First-principles data

| Formula | Space group | System | experiment | Functional | Calculated E$_g$ [eV] |
|---|---|---|---|---|---|
| SnGeO$_3$ | R3m, #160 | - | - | HSE06 | 0.00 |
| CuAu-ordered Ga$_{0.5}$Al$_{0.5}$N | - | under an applied pressure of 16 GPa | - | r²SCAN | 3.88 |
| ordered GeS$_{0.5}$Se$_{1.5}$ | Cm, #8 | (001) in-plane biaxial strain of -3.6% | - | HSE06+D3(BJ) | 1.65 |
| CuPt-ordered GaP$_{0.5}$As$_{0.5}$ | - | - | GaP0.5As0.5 (alloy, F-43m): band gap 2.0 eV (300 K) | r²SCAN | 1.45 |
| CdCuAgGeS$_4$ | I$\bar{4}$, #82 | fixed AgCuCdSiS$_4$ cell | - | PBEsol | 0.42 |
| Mg$_2$KRbP$_2$ | P4mm, #99 | - | - | PBEsol | 1.63 |
| orthorhombic Cs3TaO2S2 | Imm2, no. 44 | at 1 gigapascals | - | HSE06 | 4.26 |
| Zn$_3$CdS$_3$Se | R3m, #160 | - | - | TASK | 2.81 |
| Cs$_2$SbOCl$_5$ | I4mm, #107 | - | - | HSE06 | 2.89 |
| MgAlGaSnAs4 | I-4 | at 3 GPa | - | HISS | 2.26 |
| Mg$_2$HgBeS$_4$ | R3m, #160 | - | - | sX-LDA | 1.91 |
| Y$_4$AsN$_3$ | Pm$\bar{3}$m, #221 | - | - | HSE12 | 0.47 |
| CdSr$_2$AsSb | Cmc2$_1$, #36 | - | - | TASK | 1.34 |
| AlSc$_2$N$_3$ | I4/mmm, #139 | uniaxially strained by +0.75% along [001] | - | QSGW | 1.82 |
| orthorhombic perovskite GaLaO$_3$ | - | under biaxial strain of +1.5% in the (001) plane, other dimensions fixed | unstrained GaLaO3 (Pnma): band gap 4.4 eV | r²SCAN | 4.09 |
| Be$_3$HgS$_3$Se | R3m, #160 | uniaxially strained by -1% along [11$\bar{2}$0] | - | DD-r2SCANH | 2.55 |